Simulation summary

Calculations on LiBaVF$_6$ (P$\bar{3}$1c) with PBE+U yield a largest local magnetic moment (spin contribution) of 1.890 μB.

Calculations on calcite-type manganese carbonate (+1% [11$\bar{2}$0] uniaxial strain) with r²SCAN yield a largest local magnetic moment (spin contribution) of 4.553 μB. In experiments on unstrained MnCO3 (calcite, R-3c), the ordered moment is 5 μB (for Mn).

With PBE, we obtain for Na$_2$CuF$_4$ (P2$_1$/c) (+3% uniaxial strain along [010], other dimensions held) a largest local magnetic moment (spin contribution) of 0.709 μB, an E(ε) − E(0) of 1.476 meV per atom and a uniaxial stress (+ tensile, − compressive) of 1.762 GPa.

With r²SCAN, we obtain for Rb$_3$PdFeO$_4$ (Cmcm) a largest local magnetic moment (spin contribution) of 2.830 μB.

With PBE+U, we obtain for Ti$_3$In$_2$MnO$_9$ (C2/m) a largest local magnetic moment (spin contribution) of 4.560 μB.

With r²SCAN, we obtain for ZnCo$_2$O$_4$ (Fd$\bar{3}$m) a largest local magnetic moment (spin contribution) of 0.000 μB.

With LDA, we obtain for MnS (Cmc2$_1$) (-0.75% uniaxial strain along [100]) a largest local magnetic moment (spin contribution) of 3.698 μB. Experimentally, unstrained MnS (α, Fm-3m) has an ordered moment of 5 μB (for Mn, 4.2 K).

With r²SCAN, we obtain for LiV$_6$O$_{15}$F (Amm2) a largest local magnetic moment (spin contribution) of 0.000 μB.

With PBE+U, we obtain for BaMnPBi (I4/mmm) a largest local magnetic moment (spin contribution) of 4.295 μB.

Calculations on NiClI (R3m) with B3LYP yield a largest local magnetic moment (spin contribution) of 1.479 μB.

Calculations on a freestanding sheet of CoC$_2$N$_2$S$_2$ with r2SCAN+rVV10 yield a largest local magnetic moment (spin contribution) of 0.828 μB.

Calculations on Li$_3$TiAl$_2$O$_6$ (C2/m) with PBEsol yield a largest local magnetic moment (spin contribution) of 0.841 μB.

With SCAN, we obtain for MgMnO$_2$ (R$\bar{3}$m) (remark: not the ground state) a largest local magnetic moment (spin contribution) of 4.523 μB.

With WC, we obtain for MnSe (R-3m) (+1% biaxial strain in the (0001) plane) a largest local magnetic moment (spin contribution) of 4.196 μB.

With PBE+U, we obtain for laihunite (Fe$_3$Si$_2$O$_8$) a largest local magnetic moment (spin contribution) of 4.320 μB.

Calculations on FePO$_4$-II (+2% biaxial strain in the (001) plane) with PBEsol yield a largest local magnetic moment (spin contribution) of 3.850 μB. In experiments on FePO4 (Pnma), the ordered moment is 4.15 μB (for Fe, at 2 K, by neutron diffraction, on a powder).

With r²SCAN, we obtain for Ca2Mn3O8Y (P4/mmm) a largest local magnetic moment (spin contribution) of 3.900 μB.

Calculations on AgCrS$_2$ (R3m) with PBE+U yield a largest local magnetic moment (spin contribution) of 3.129 μB. In the lab, it shows an ordered moment of 2.66 μB (for Cr, at 1.5 K, by neutron diffraction, on a powder).

Calculations on NiVNb$_2$O$_8$ (Cm) with r²SCAN yield a largest local magnetic moment (spin contribution) of 1.660 μB.

Calculations on Rb$_3$Mn$_2$FeF$_9$ (P6$_3$/mmc) with PBE+U yield a largest local magnetic moment (spin contribution) of 4.660 μB.

With PBE+U, we obtain for EuAu$_4$Sb$_{12}$ (Im$\bar{3}$) a largest local magnetic moment (spin contribution) of 6.760 μB.

With r²SCAN, we obtain for CoMg$_3$O$_4$ (Pm) a largest local magnetic moment (spin contribution) of 2.377 μB.

With rev-vdW-DF2, we obtain for CrSBr (Pmmn) (at 6 GPa) a largest local magnetic moment (spin contribution) of 2.842 μB. In experiments on CrSBr (Pmmn), the ordered moment is 3.09 μB (for Cr, at 1.8 K, by neutron diffraction, on a powder).

Calculations on Ti$_3$RuFe$_4$C$_2$ (P4/mbm) with PBE yield a largest local magnetic moment (spin contribution) of 0.000 μB.

Calculations on Li$_2$FeO$_2$F (P$\bar{3}$m1) with PBE+U yield a largest local magnetic moment (spin contribution) of 4.280 μB.

Calculations on CsVWO$_6$ (Imma) with r²SCAN yield a largest local magnetic moment (spin contribution) of 0.000 μB.

Calculations on KCo$_4$F$_{13}$ (I$\bar{4}$) with r²SCAN yield a largest local magnetic moment (spin contribution) of 3.150 μB.

With r²SCAN, we obtain for NaTiSSe (Pmm2) (+3% biaxial strain in the (001) plane, other dimensions held) a largest local magnetic moment (spin contribution) of 0.933 μB.

Calculations on YFeO$_3$ (R$\bar{3}$) with r²SCAN yield a largest local magnetic moment (spin contribution) of 3.985 μB.

Calculations on PbFe$_2$HfO$_6$ (R3) with PBE+U yield a largest local magnetic moment (spin contribution) of 4.144 μB.

With PBE+U, we obtain for Sr$_2$MnAs$_2$O$_9$ (C2/c) a largest local magnetic moment (spin contribution) of 3.190 μB.

Calculations on NaCrO2 (C2/m) (-4.5% biaxial strain in the (001) plane, other dimensions held) with LDA yield a largest local magnetic moment (spin contribution) of 2.737 μB.